Calculated properties

* BaZnIrO5 (C2/c): r2SCAN m_e* (DOS) 3.0 m_0, conduction-band effective DOS at 300 K 1.3e+20 cm^-3, E(next same-spin CB) − E(lowest CB) 0.00 eV, m_h 5.0 m_0, effective hole mass for density of states calculations 11 m_0, effective density of states in the valence band at 300 K 9e+20 cm^-3
* LuFe2O4 (Pm): r2SCAN+U m_e* along a 1.6 m_0
* In4Sb3P (Pmm2): HSE06 calculated band gap 0.27 eV
* Ni5Pt2 (C2/c): r2SCAN Ni 3d PDOS per atom integrated over occupied states 8.8, occupied Ni 3d band centre relative to E_F -2.14 eV, Pt 5d PDOS per atom integrated over occupied states 9.0, occupied Pt 5d band centre relative to E_F -3.90 eV
* Ra3Os2O9 (R-3m): r2SCAN maximum sphere-projected spin moment 0.63 Bohr magnetons
* HfZrCo (Fddd): r2SCAN magnetization M 0.00 μB per atom
* Sr2CaPd4Zn3 (P-4m2): r2SCAN partial DOS of Sr 4d states at E_F per eV and Sr atom 0.45, partial DOS of Ca 3d states at E_F per eV and Ca atom 0.35, partial DOS of Pd 4d states at E_F per eV and Pd atom 0.12, partial DOS of Zn 3d states at E_F per eV and Zn atom 0.006
* HfNbO4 (Cmmm): r2SCAN m_e* (DOS) 1.5 m_0, conduction-band effective DOS at 300 K 4.5e+19 cm^-3, E(next same-spin CB) − E(lowest CB) 0.13 eV, m_h 1.8 m_0, effective hole mass for density of states calculations 4.7 m_0, effective density of states in the valence band at 300 K 2.6e+20 cm^-3
* BaSrHfS4 (I4mm): r2SCAN+rVV10 density 4.78 g/cm3
* CaLaAu2Zn2 (P-3m1): r2SCAN ΔE_f -0.67 eV atom⁻¹
* B20 NiSi (P213): r2SCAN (remark: metallic, and in good metals electrons carry most of the heat) electronic thermal conductivity from the Wiedemann–Franz law at 300 K 21 W m⁻¹ K⁻¹, bulk-to-shear modulus ratio 4.44, v_l 6.39 km s⁻¹, S-wave velocity V_S 2.66 km s⁻¹, average acoustic velocity 3.01 km s⁻¹, characteristic Debye temperature Θ 401 K, minimum phonon thermal conductivity 1.3 W m⁻¹ K⁻¹ [experiment: NiSi (Pnma): Debye temperature = 497 K (single crystal, calorimetric, T^3 term of the low-temperature specific heat)]
* BaCa2F7 (C2/m): r2SCAN 46 component of the elastic stiffness tensor in Voigt notation -1.6 GPa